First-principles data

* InScY2N4 in R-3m: PBE0 calculated Eg 2.50 eV
* Mg2CdZnO4 in C2/m: HSE06@PBE calculated Eg 3.54 eV
* RuZrBa2O6 in P4/mmm: r²SCAN+rVV10 calculated Eg 0.00 eV
* Cs2ClBr in P4/mmm, biaxial ε∥ = +2.4%, (001) plane: GW (G0W0 from LDA) calculated Eg 6.92 eV
* Sc5InN5Sb in P3m1: optB88-vdW calculated Eg 0.00 eV
* sodium bismuth titanate in C2/m: r²SCAN0 calculated Eg 4.98 eV; vs lab value: Bi0.5Na0.5TiO3 (rhombohedral perovskite, R3c): band gap 3.3 eV
* rutile tin dioxide in P42/mnm: HSE06@PBE calculated Eg 2.38 eV; vs lab value: band gap 3.6 eV (tetragonal)
* Al2PAs in F-43m: r²SCAN calculated Eg 1.76 eV
* BaFCl in F-43m: AM05 calculated Eg 6.02 eV
* TaW2GeSi5 in Cm: WC calculated Eg 0.00 eV
* rock-salt silver iodide, biaxial ε∥ = +1.6%, (001) plane: GLLB-SC calculated Eg 0.77 eV; vs lab value: unstrained AgI (P63mc): band gap 2.8 eV
* B11 CuTi, +0.75% uniaxial deformation along [110]: GGA-PBEsol calculated Eg 0.00 eV
* Zn6Se5Te in P3m1: revPBE calculated Eg 0.50 eV
* TiAsCl in P3m1, biaxial ε∥ = +0.5%, (0001) plane: PBEsol0 calculated Eg 1.91 eV
* cubic perovskite cesium calcium fluoride in Pm-3m: r²SCAN calculated Eg 8.08 eV
* HfW2Mo3N6 in P-3m1: revPBE calculated Eg 0.00 eV
* PbScPI2 in P-6m2, at the lattice parameters of YPbPI2: rVV10 calculated Eg 0.80 eV
* Fe6PtNi in P4/mmm, -2.25% biaxial strain in the (110) plane: SCAN calculated Eg 0.00 eV
* MgZnAl4O8 in F-43m, +1.5% biaxial strain in the (001) plane: PBE0@PBE calculated Eg 6.75 eV
* PdAu in P63/mmc: GGA-PBE calculated Eg 0.00 eV
* AlF3 in Pm-3m: HSE06@PBE calculated Eg 10.00 eV; vs lab value: AlF3 (R-3c): band gap 11.0 eV (approximate value)
* omeiite (OsAs2): HSEsol calculated Eg 1.30 eV; vs lab value: band gap 0.9 eV (C18)
* Sn2ZnCdO6 in R3: r²SCAN calculated Eg 1.89 eV
* PtZrS4 in P2/m, biaxial ε∥ = +0.75%, (100) plane: HSE06@PBE calculated Eg 1.34 eV